Calculated properties

When IrPtO<sub>4</sub> [Cmmm, orthorhombic] is calculated with PBE+rVV10L (remark: doubtful: it includes the strain energy of another functional's geometry), the ΔH<sub>f</sub> is -0.7 eV atom⁻¹.

We ran GGA-PBEsol on GaB<sub>3</sub>P<sub>4</sub> [P-43m, cubic] and found that its ΔH<sub>f</sub> is -0.2 eV atom⁻¹.

When a sheet of Janus SnSSe [P3m1] (4 layers) is calculated with PBE+D3(BJ), the calculated minimum direct band gap is 0.840 eV.

We ran WC on GeCrTe<sub>3</sub> [R-3, rhombohedral] and found that its highest spin magnetic moment among all atomic sites is 3.148 μB. As measured, it has an ordered moment of 3 μB (layered van der Waals crystal, ferromagnetic, single crystal, for Cr, 10 K, magnetization).